When BaSrMg4 [Imm2] is calculated with r2SCAN meta-GGA, the volume per atom is 34.6 Å^3/atom.
When Rh2O3(II)-type indium(III) oxide (-3% biaxial strain in the (010) plane) is calculated with GGA-PBEsol, the lowest ω_opt(Γ) (< 0 if imaginary) is 94.60 cm⁻¹.
We ran HISS+SOC on KInS [P2₁/m, monoclinic] (+1% biaxial strain in the (001) plane) and found that its calculated band gap E_g is 1.59 eV.
When Ir₄Pd₂InGa₅ [I4/mmm, tetragonal] is calculated with GGA-PBEsol, the volume per atom is 14.5 Å^3/atom.
When Ga₃PAsSb [P3m1, trigonal] is calculated with TASK (remark: doubtful: the gap is so narrow that the bands may be crossed or inverted), the calculated E_g (direct) is 0.135 eV.
When 8H-zinc sulphide [P6₃mc, hexagonal] (-3.6% biaxial strain in the (10-10) plane) is calculated with MACE-MPA-0 (machine-learned potential) (remark: without LO-TO splitting), the highest phonon wavenumber at q = 0 (without LO–TO splitting) is 341 cm⁻¹. Measurements on unstrained ZnS (F-43m) find a highest zone-centre phonon of 277 cm⁻¹ (Raman scattering at room temperature).
When TiAgCu [I4mm, tetragonal] is calculated with BEEF-vdW, the ΔH_f is 0.06 eV/atom.
We ran r2SCAN meta-GGA on Gd2Ni2Si5Ge [Amm2] and found that its longitudinal sound velocity v_l (polycrystalline) is 5.584 km/s, its transverse wave speed c_T in a polycrystalline solid is 3.175 km/s and its θ_D from the mean sound velocity is 415.5 K.
When InSc₃Ag₂ [P4/mmm, tetragonal] is calculated with GGA-PBEsol, the incompressibility is 86 GPa.
We ran PET-OMAD-S (machine-learned potential) on Hf2Si [I4/mcm] (+2.4% biaxial strain in the (001) plane, other dimensions held) and found that its lowest ω_opt(Γ) (< 0 if imaginary) is 94.12 cm⁻¹.
We ran r2SCAN+D3(BJ)-ATM on CaYAgTe₃ [Cmcm, orthorhombic] (remark: doubtful) and found that its average electronic part of the relative permittivity is 8.616 and its n_∞ (orientational average) is 2.935.
When Cd₃HgSe₄ [P-43m, cubic] is calculated with r2SCAN+D3(BJ), the calculated E_g (direct) is 0.609 eV.